Computed values

CaTi3Bi4 (No. 69) | r²SCAN, from the Fermi surface | ⟨ωp⟩: 2.41 eV
CsBiTi2O6 (No. 123) | r²SCAN+rVV10 | lowest optical phonon frequency: 55 1/cm | highest phonon frequency at Γ with the non-analytical term correction: 1009 1/cm | total width Δω of the hyperbolic spectral ranges: 432 1/cm
ZrCu4Ag (No. 216) | GGA-PBEsol | ρ(300 K): 31.8 μΩ-cm
Pb(OH)Cl (No. 12) | r²SCAN | high-frequency dielectric constant ε∞ (r2SCAN): 4.34
RbLiCrO4 (No. 159) | r²SCAN+rVV10 | atomic volume: 16.0 Å³/atom; vs observed: RbLiCrO4 (P63): volume = 16.92 Å³/atom (diffraction)
Na3VS4 (I-43m) | a learned potential, harmonic, on a structure that the potential relaxed and DFT didn't | lowest Γ-point optical phonon frequency from a machine-learned potential (negative if imaginary): 78 1/cm | maximum phonon frequency at Γ from a machine-learned interatomic potential (no NAC): 446 1/cm | lowest vibrational wavenumber among modes that double the unit cell (machine-learned force field, negative when imaginary): -65 1/cm | wavenumber of the largest imaginary mode from a machine-learned force field (written as negative, 0 if absent): -65 1/cm | maximum phonon frequency (machine-learning potential): 492 1/cm
Ag2AlIO6 (No. 225) | HSE | calculated band gap: 1.38 eV
BaMg2F6 (No. 225) | r²SCAN+rVV10 | magnetic moment: 0.00 μ_B/atom
CeCl2F6 (No. 71) | r²SCAN+rVV10 | magnetic moment: 0.00 μ_B/atom
LaBeSi (P63/mmc) | r²SCAN | atomic volume: 20.5 Å³/atom
CsB3O5 (No. 19), temperature: 300 | GGA-PBEsol | phonon thermal conductivity κph in the best heat-conducting direction at 300 K (Boltzmann transport, PBEsol functional): 1.50 W/m·K | average κL at 300 K without isotope scattering (PBEsol, phonon BTE): 1.18 W/m·K | PBEsol-BTE ratio of four-phonon to total scattering for heat-transporting modes at T = 300 K: 17 % | PBEsol BTE phonon MFP at 50% thermal conductivity accumulation at 300 K: 2.2 nm
Hg2SO4 (C2/c) | r²SCAN+rVV10 | E_f: -1.05 eV/atom; vs observed: Hg2SO4 (P2/c): formation enthalpy = -743.58 kJ/mol (298 K)
CsI (Fm-3m) | r²SCAN+rVV10 | atomic volume: 56.5 Å³/atom; vs observed: CsI (Pm-3m): volume = 47.62 Å³/atom (diffraction)
PbZr(AsO4)2 (No. 12) | HSE | calculated band gap: 5.00 eV
Ba4Ti3SnO12 (No. 8) | HSE | calculated SOC-corrected band gap: 3.87 eV
BiSbF6 (R3) | r²SCAN+rVV10 | atomic volume: 14.9 Å³/atom